SevenNet-l3i5 (machine-learned potential) run on Co₇CuN₂ [P4/mmm] finished: formation energy = -0.03 eV per atom
hybrid DFT (HSE06) run on Al₈N₂P₄SbAs [Amm2], -0.75% uniaxial strain parallel to [001] finished: density of states within about 0.4 eV of the Fermi level = 0.026 states/eV per atom
PBEsol+D3(BJ) run on copper metasilicate [Pmma] (remark: not the ground state) finished: largest spin moment on one atom = 0.629 μB
DFT (PBEsol) run on RbNiSe2 [C2/c] finished: volume = 25.6 Å³ per atom
rVV10 run on xenon difluoride [I4/mmm], +0.75% uniaxial strain parallel to [001] finished: hole mass (harmonic mean over directions) = 1.406 m_e, energy relative to the unstrained cell = 0.173 meV/atom, uniaxial stress, positive in tension = 0.342 GPa
MACE-MPA-0 (machine-learned potential) run on MoIrAu [P2₁/m] finished: bulk modulus = 253 GPa
optB88-vdW run on SnMoSSe₃ [Pm] (remark: doubtful: it includes the strain energy of another functional's geometry) finished: formation energy = -0.40 eV per atom
DFT (r2SCAN) run on Au₈In₂Bi [P1̄], +0.8% isotropic strain within the (100) plane finished: lattice constant a = 5.158 Å, lattice constant b = 5.766 Å, lattice constant c = 8.081 Å, density = 14.99 g/cm³, mean distance to the nearest neighbour = 2.862 Å, shortest distance from Au to its first shell of neighbours = 2.774 Å
HSE12s run on Nb₅Ge₃ [I4/mcm], +1% isotropic strain within the (100) plane finished: calculated band gap = 0.00 eV; vs expt.: unstrained Nb5Ge3 (I4/mcm): band gap 0 eV (a metal, no gap)
SG4 run on Pd2Ge [P4/nmm], -1.2% biaxial strain in the (001) plane finished: density of states within about 0.2 eV of the Fermi level = 0.171 states/eV per atom, energy relative to the unstrained cell = 3.777 meV/atom, mean in-plane stress, positive in tension = -3.407 GPa
Stillinger-Weber (force field) run on CdHg3S4 [Pmm2] finished: energy relative to the I-42m order = 0.008 meV/atom
SCAN run on YScAl₂N₄ [R3m] finished: calculated band gap = 0.57 eV
DFT (r2SCAN) run on rock-salt titanium carbide finished: Poisson's ratio (Hill average) = 0.203, longitudinal speed of sound in a polycrystal = 10.32 km/s, transverse speed of sound in a polycrystal = 6.295 km/s, elastic Debye temperature = 955.3 K; vs expt.: Poisson's ratio 0.17 (sound velocity), longitudinal speed of sound 10.12 km/s (ceramic, ultrasonic pulse-echo), transverse speed of sound 6.1 km/s (ceramic, 96% dense, pulse-echo ultrasonic), Debye temperature 935 K (single crystal, 295 K, from elastic constants, ultrasonic coherent pulse/cw velocities along [110])
DFT (LDA) run on Ge₈H₁₉AlCl₂N₂ [P2₁] finished: hole mass (harmonic mean over directions) = 1.549 m_e
PET-OMat-S (machine-learned potential) run on PdIr₂Si₂ [P3̄m1] finished: lowest optical phonon at the zone centre (negative if imaginary) = 112.3 cm⁻¹
SevenNet-0+D3(BJ) (machine-learned potential) run on C₄H₁₂CuN₂O₄ [P2₁/c], under an applied pressure of 2 GPa finished: volume = 7.6 Å³ per atom; vs expt.: C4H12CuN2O4 (P21/c) at ambient pressure: volume 8.71 Å³/atom (295 K, diffraction)
LDA (VWN) run on WMo₂O₈ [P3̄m1] finished: density of states within about 0.4 eV of the Fermi level = 0.279 states/eV per atom
DFT (PBEsol) run on CoPd₄Sn₅ [P4/mmm] finished: density = 10.24 g/cm³, mean distance to the nearest neighbour = 2.813 Å, lattice constant a = 3.225 Å, lattice constant c = 16.81 Å, mean distance from the Sn site to its first shell of neighbours = 2.923 Å
rVV10 run on C₁₄H₁₂N₂S₄ [P1̄], under an applied pressure of 8 GPa finished: volume = 8.8 Å³ per atom
SevenNet-0+D3(BJ) (machine-learned potential) run on C₂As₂O₆S₂ [C2/c], under an applied pressure of 6 GPa (remark: without LO-TO splitting) finished: highest zone-center phonon = 1338 cm⁻¹
AM05 run on La₃Cr₂N₆ [I4/mmm], non-spin-polarized (remark: doubtful: it includes the strain energy of another functional's geometry) finished: energy relative to the ferromagnetic start = -48.45 meV per Cr atom
DFT (r2SCAN) run on Mg₂Cd₃ZnS₆ [P2/m], -3% uniaxial strain parallel to [001] finished: volume = 18.8 Å³ per atom
hybrid DFT (HSE06) run on CsRb₃P₂Br₁₀ [Pmm2], under an applied pressure of 1 GPa finished: calculated smallest direct gap = 3.335 eV, hole mass (harmonic mean over directions) = 1.571 m_e
DFT (PBEsol) run on C₁₄H₁₈Br₂At₂N₂ [P1̄], +0.75% uniaxial strain parallel to [100] (remark: doubtful: the cell isn't fully relaxed) finished: electron effective mass = 3.28 electron masses
BEEF-vdW run on BaMg₂LaCu [P4/mmm] finished: density of states within about 0.2 eV of the Fermi level = 1.027 states/eV per atom
hybrid DFT (HSE06) run on Ca2NiN2 [I4/mmm], +1.2% shear strain between [001] and [110] finished: magnetic moment = 0.00 μB per atom
PET-OMAD-S (machine-learned potential) run on Ga₄Al₃InAs₆Bi₂ [Cm] finished: bulk modulus = 55 GPa
hybrid DFT (HSE06) run on ScPd₆Si₂ [P6̄2m] finished: density of states within about 0.2 eV of the Fermi level = 0.166 states/eV per atom
PET-OMat-S (machine-learned potential) run on Sr₂PdPtAu₂Al₄ [Amm2] (remark: without LO-TO splitting) finished: highest zone-center phonon = 319 cm⁻¹
hybrid DFT (HSE06) run on SrBiFeTiO6 [R3] (remark: not the ground state) finished: lattice constant a = 5.575 Å, lattice constant c = 13.76 Å, density = 6.675 g/cm³, mean distance to the nearest neighbour = 2.000 Å
PET-OMat-S (machine-learned potential) run on SrAuP [I4̄m2] finished: elastic constant C44 = 25.21 GPa, Poisson's ratio (Hill average) = 0.299, longitudinal speed of sound in a polycrystal = 3.694 km/s, transverse speed of sound in a polycrystal = 1.979 km/s, elastic Debye temperature = 228.9 K
SevenNet-l3i5 (machine-learned potential) run on Sc₃Y₂Ga₂N₇ [R3m], +2.4% isotropic strain within the (0001) plane finished: volume = 12.4 Å³ per atom